DFT results

With CHGNet 0.3.0 (machine-learned potential), we obtain for KNaPbN₂ (space group P4̄m2) (+0.75% uniaxial strain along [110]) a volume per atom of 21.0 Å³/atom. Calculations on Lu₅Co₂In₄ (space group Pbam) with DFT (PBE) yield a maximum atom-resolved spin moment of 0.000 μB. Calculations on GST-124 (GeSb₂Te₄) (space group I4̄m2) with DFT-LDA yield a ΔEf of 0.03 eV per atom. Experiment gives GeSb2Te4 (layered tetradymite-like, R-3m) a formation enthalpy of -79.14 kJ/mol, or -0.1172 eV/atom (298 K, silver-saturated, extrapolated from 455-505 K, EMF of galvanic cells). Calculations on LiAg₂ (space group P2/m) (+1% uniaxial strain along [010]) with DFT-LDA yield a volume per atom of 15.0 Å³/atom. With GFN1-xTB (tight binding), we obtain for Pb₃CdSeTe₃ (space group Pmmm) (-3.6% uniaxial strain along [010], other dimensions held) an energy difference ΔE with respect to the unstrained lattice of 29.73 meV atom⁻¹ and a uniaxial stress σ (positive in tension) of -9.436 GPa. Calculations on HfZr2N3 (space group P-6m2) with DFT (PBEsol) yield a cell length a of 3.148 Å, a lattice constant c of 16.27 Å, a D_calc of 9.587 g/cm3, a mean nearest-neighbour (NN) spacing of 2.263 Å, a shortest Hf–neighbor distance in the first coordination shell of 2.257 Å and a longest center-to-vertex distance in the Hf coordination polyhedron of 2.260 Å. With DFT (PBE), we obtain for tin(II) fluoride (SnF₂) (space group P4₁2₁2) (+2% biaxial strain in the (110) plane, other dimensions held) an energy difference ΔE with respect to the unstrained lattice of 0.967 meV atom⁻¹ and a mean biaxial stress (tension positive) of 0.358 GPa. With PET-MAD-S 1.6 (machine-learned potential), we obtain for BiScAlN₃ (space group P3m1) a bulk modulus B0 of 172 GPa. Calculations on tantalum(V) oxide (Ta₂O₅) (space group Cmmm) (at 7.5 GPa) with DFT (PBE) yield a frequency of the lowest Γ-point optical mode (negative values denote imaginary frequencies) of -33.16 cm⁻¹. Calculations on CaZnO2 (space group I41/amd) with PBE+D3(BJ) (remark: doubtful) yield an orientationally averaged effective hole mass (harmonic average) of 1.193 m_0. Calculations on CuTlO₂ (space group P6₃/mmc) (at 12 GPa) with DFT (PBE) yield an enthalpy difference with respect to the P4/mmm structure of 30.60 meV atom⁻¹. With DFT (PBE), we obtain for PtNi3Sn4 (space group R3m) a ΔEf of -0.17 eV per atom. Calculations on Pt (space group Fm-3m) with r2SCAN meta-GGA yield a cell length a of 3.950 Å, a D_calc of 21.03 g/cm3 and a mean nearest-neighbour (NN) spacing of 2.793 Å. In experiments on it, a = 3.924 Å (fcc) and the density is 21.5 g/cm³ (native platinum). With rSCAN, we obtain for Pb₂HfSnO₆ (space group P4/mmm) (remark: doubtful: it includes the strain energy of another functional's geometry) a ΔEf of -2.22 eV per atom. With vdW-DF-cx, we obtain for Sb₂AlGaN₄ (space group Pm) (remark: doubtful: it includes the strain energy of another functional's geometry) a ΔEf of -0.20 eV per atom. Calculations on CdZnGa₄O₈ (space group C2/m) (+0.5% biaxial strain in the (001) plane) with DFT (PBE) yield a cell length a of 10.46 Å, a unit cell dimension b of 6.181 Å, a lattice constant c of 5.990 Å, a D_calc of 6.077 g/cm3, a mean nearest-neighbour (NN) spacing of 1.965 Å and a shortest Zn–neighbor distance in the first coordination shell of 2.113 Å. With revPBE, we obtain for ordered Sn₀.₅Ge₀.₅ (space group Imm2) an average DOS within approximately ±0.2 eV of the Fermi level of 0.098 states/eV per atom. With DFT (PBE), we obtain for Y₂PtSnO₆ (space group R3̄) a volume per atom of 14.4 Å³/atom. Calculations on 21R-carborundum (+0.75% uniaxial strain along [0001]) with PBE+D3(BJ) yield a computed smallest valence-to-conduction band gap at the same k-point of 2.943 eV. As measured, unstrained SiC (3C, F-43m) has a smallest direct gap of 6.0 eV (298 K). With rigid-ion Morse (force field), we obtain for Sr₂SnTiO₆ (space group Amm2) (remark: doubtful) a volume per atom of 12.8 Å³/atom. With DFT (PBEsol), we obtain for BaTi2SnO6 (space group Fm-3m) a volume per atom of 12.3 Å³/atom. Calculations on tantalum monocarbide (TaC) (space group P3m1) (at 2 GPa) with DFT (PBE) yield an average DOS within approximately ±0.4 eV of the Fermi level of 0.393 states/eV per atom. With DFT (PBEsol), we obtain for GaAl₂As₃ (space group Imm2) (at 6 GPa) a longest center-to-vertex distance in the As coordination polyhedron of 2.402 Å and a volumetric change of -6.923 %. Calculations on a 2D sheet of Ga₃TeSeS (+1.5% biaxial strain in its plane) with PBE0@PBE yield a computed smallest valence-to-conduction band gap at the same k-point of 3.018 eV.